We ran r2SCAN meta-GGA on Sr$_{2}$Pt [R$\bar{3}$m, No. 166] and found that its density of states within about 0.2 eV of the Fermi level is 0.377 states/eV per atom and its mean Fermi velocity is 5.246 10⁵ m/s.
When Co2WGe3 [P-4m2] (on the lattice of Co2WSi3) is calculated with AM05, the density of states within about 0.2 eV of the Fermi level is 0.126 states/eV per atom.
We ran r2SCAN meta-GGA on BaFeSbO6 [P312] and found that its density is 5.181 g/cm³, its mean distance to the nearest neighbour is 1.969 Å, its lattice constant a is 5.133 Å, its lattice constant c is 5.773 Å and its mean distance from the Fe site to its 6 nearest neighbours is 1.865 Å.
We ran DFT (PBEsol) on Pb$_{3}$ZnSSe$_{3}$ [Cm, No. 8] and found that its volume is 27.0 Å³ per atom.
We ran rev-vdW-DF2 on W$_{2}$Sn$_{3}$S$_{6}$Se$_{4}$ [P3m1, No. 156] and found that its density of states within about 0.4 eV of the Fermi level is 0.273 states/eV per atom.
When Ni$_{3}$CuAl$_{2}$ [P3m1, No. 156] (biaxial ε$_{∥}$ = +2.4%, (11$\bar{2}$0) plane) is calculated with DFT (PBEsol), the density of states within about 0.2 eV of the Fermi level is 0.758 states/eV per atom, the energy relative to the unstrained cell is 12.02 meV/atom and the mean in-plane stress, positive in tension is 6.664 GPa.
We ran r2SCAN meta-GGA on MnFe$_{2}$Sn$_{3}$ [Cmmm, No. 65] and found that its volume is 18.8 Å³ per atom.
We ran HSEsol+SOC on SrAu$_{2}$Ga$_{2}$ [P4/nmm, No. 129] (under 3 GPa) and found that its volume is 20.0 Å³ per atom.
When Cs$_{2}$GeClBr$_{3}$ [Immm, No. 71] is calculated with rSCAN, the median energy of the optical transitions is 5.818 eV.
When MgTe (magnesium telluride) [F$\bar{4}$3m, No. 216] (biaxial ε$_{∥}$ = +0.5%, (110) plane) is calculated with HSE06@PBE, the computed band gap is 3.18 eV. Measurements on unstrained MgTe (F-43m) find a band gap of 3.5 eV (quoted in the Experimental column of Table 1).
When FeCo$_{3}$Ni$_{3}$ [I4mm, No. 107] is calculated with SCAN+rVV10, the computed band gap is 0.00 eV.
When TaW$_{6}$Ru [P4/mmm, No. 123] is calculated with rev-vdW-DF2, the volume is 15.9 Å³ per atom.
We ran HSE12s on Ti4AlN3 [P63/mmc] (+1% biaxial strain in the (10-10) plane) and found that its volume is 11.2 Å³ per atom. In the lab, unstrained Ti4AlN3 (P63/mmc) shows a volume of 11.33 Å³/atom (diffraction).
When C$_{3}$H$_{7}$AsO$_{2}$ [P$\bar{1}$, No. 2] is calculated with vdW-DF2 (remark: doubtful: it includes the strain energy of another functional's geometry), the energy of formation is -0.33 eV per atom.
We ran DFT-LDA on orthorhombic copper germanide (biaxial ε$_{∥}$ = +1%, (001) plane) and found that its density of states within about 0.2 eV of the Fermi level is 0.261 states/eV per atom.
We ran MN12-SX on rock-salt gallium antimonide and found that its computed band gap is 0.00 eV. Experiment gives GaSb (zinc blende, F-43m) a band gap of 0.73 eV (300 K, direct).
When Ca$_{2}$Nb$_{2}$O$_{7}$ (calcium pyroniobate) [C2/m, No. 12] (biaxial ε$_{∥}$ = -2%, (001) plane) is calculated with MACE-MPA-0 (machine-learned potential), the energy relative to the unstrained cell is 4.061 meV/atom and the mean in-plane stress, positive in tension is -1.988 GPa.
We ran MS0 on BaNiS$_{2}$O$_{8}$ [R$\bar{3}$, No. 148] (remark: doubtful) and found that its hole mass (harmonic mean over directions) is 2.568 m_e.
When Ag$_{2}$SiS$_{3}$ [P2$_{1}$/c, No. 14] is calculated with r2SCAN meta-GGA, the shortest distance from Si to its first shell of neighbours is 2.092 Å and the longest distance from Si to its first shell of neighbours is 2.178 Å.
We ran r2SCAN meta-GGA on rhombohedral perovskite LaCuO$_{3}$ (-1% uniaxial strain parallel to [11$\bar{2}$0]) and found that its volume is 11.4 Å³ per atom. Measurements on unstrained LaCuO3 (R-3c) find a volume of 11.54 Å³/atom (diffraction).
When ZnO$_{2}$ (zinc peroxide) [Fm$\bar{3}$m, No. 225] is calculated with TPSS, the density of states within about 0.2 eV of the Fermi level is 1.218 states/eV per atom and the mean Fermi velocity is 2.897 10⁵ m/s.
We ran N12-SX on HP1-SiS2 [P21/c] (+2.4% shear strain between [010] and [100]) and found that its mean electron mass is 0.64 electron masses.
We ran HSE06 hybrid DFT on SrScAgTe$_{3}$ [P2$_{1}$/m, No. 11] and found that its computed band gap is 1.08 eV.
We ran optB88-vdW on CaZnO$_{2}$ [Pmmn, No. 59] and found that its hole mass (harmonic mean over directions) is 0.890 m_e.
When Li$_{4}$In$_{2}$Al$_{2}$Se$_{3}$S$_{5}$ [P1, No. 1] is calculated with DFT (PBEsol) (remark: doubtful), the hole mass (harmonic mean over directions) is 0.668 m_e.
When Hf$_{4}$ZrRh [P4/mmm, No. 123] is calculated with MS2 (remark: doubtful: it includes the strain energy of another functional's geometry), the energy of formation is -0.28 eV per atom.
We ran MACE-MPA-0 (machine-learned potential) on TiRuPt$_{2}$Si$_{5}$ [P3m1, No. 156] (+1.5% uniaxial strain parallel to [0001]) and found that its volume is 16.3 Å³ per atom.
When Li$_{4}$LuSc$_{3}$Te$_{8}$ [C2/m, No. 12] is calculated with DFT (PBEsol), the hole mass (harmonic mean over directions) is 0.230 m_e, the shear modulus (Hill average) is 30.36 GPa, the Young's modulus (Hill average) is 75.25 GPa, the Poisson's ratio (Hill average) is 0.239 and the longitudinal speed of sound in a polycrystal is 3.969 km/s.
When PtNi7 [P-6m2] is calculated with HSE06 hybrid DFT, the density of states within about 0.2 eV of the Fermi level is 0.407 states/eV per atom, the spin polarisation near the Fermi level is -50.13 % and the largest spin moment on one atom is 0.927 μB.
When ZrP$_{2}$O$_{6}$F$_{2}$ [P$\bar{3}$m1, No. 164] is calculated with r²SCAN+D3(BJ), the bulk modulus is 41 GPa.
When Ge4Se3Te [Pm] (-1.6% uniaxial strain along [010]) is calculated with rSCAN, the hole mass (harmonic mean over directions) is 0.402 m_e.
When PtIrNi$_{2}$Al$_{4}$ [Pmm2, No. 25] is calculated with MACE-MPA-0 (machine-learned potential), the bulk modulus is 194 GPa.